{"formula": "Tl2CaS2", "sg": "P-3m1", "xc": "DFT (r2SCAN)", "electronic permittivity by r2SCAN": 6.33}
{"formula": "AcBO3", "sg": "P21/m", "xc": "DFT (r2SCAN)", "electronic permittivity by r2SCAN": 3.25}
{"formula": "Na3AgS2", "sg": "Ibam", "xc": "DFT (r2SCAN)", "electronic permittivity by r2SCAN": 3.81}
{"formula": "kyawthuite (bismuth antimonate)", "xc": "DFT (r2SCAN)", "electronic permittivity by r2SCAN": 4.95}
{"formula": "Cd3SnSe5", "sg": "C222", "xc": "DFT (r2SCAN)", "electronic permittivity by r2SCAN": 6.57}
{"formula": "AgZn2InTe4", "sg": "Pmn21", "xc": "DFT (r2SCAN)", "electronic permittivity by r2SCAN": 8.34}
{"formula": "RbBa4Sb3O", "sg": "I4/mcm", "xc": "DFT (r2SCAN)", "electronic permittivity by r2SCAN": 6.94}
{"formula": "IrSbS", "sg": "Pmn21", "xc": "DFT (r2SCAN)", "electronic permittivity by r2SCAN": 14.04}
{"formula": "PbCuScS3", "sg": "Cmcm", "xc": "DFT (r2SCAN)", "electronic permittivity by r2SCAN": 10.13}
{"formula": "cubic barium stannate", "xc": "DFT (r2SCAN)", "electronic permittivity by r2SCAN": 4.35, "measured": "electronic permittivity = 3.3 (cubic perovskite, single crystal)"}
{"formula": "LiTaMoO6", "sg": "R3", "xc": "DFT (r2SCAN)", "electronic permittivity by r2SCAN": 5.30}
{"formula": "NaMgP", "sg": "P4/nmm", "xc": "DFT (r2SCAN)", "electronic permittivity by r2SCAN": 5.92}
{"formula": "rutile germanium dioxide", "sg": "P42/mnm", "xc": "DFT (r2SCAN)", "electronic permittivity by r2SCAN": 4.01, "measured": "electronic permittivity = 4.4 (along c)"}
{"formula": "Li2HfBr6", "sg": "C2/m", "xc": "DFT (r2SCAN)", "electronic permittivity by r2SCAN": 3.66}
{"formula": "In3AsSe3", "sg": "Pmm2", "xc": "DFT (r2SCAN)", "electronic permittivity by r2SCAN": 7.88}
{"formula": "NaLi4AuO4", "sg": "C2/m", "xc": "DFT (r2SCAN)", "electronic permittivity by r2SCAN": 3.60}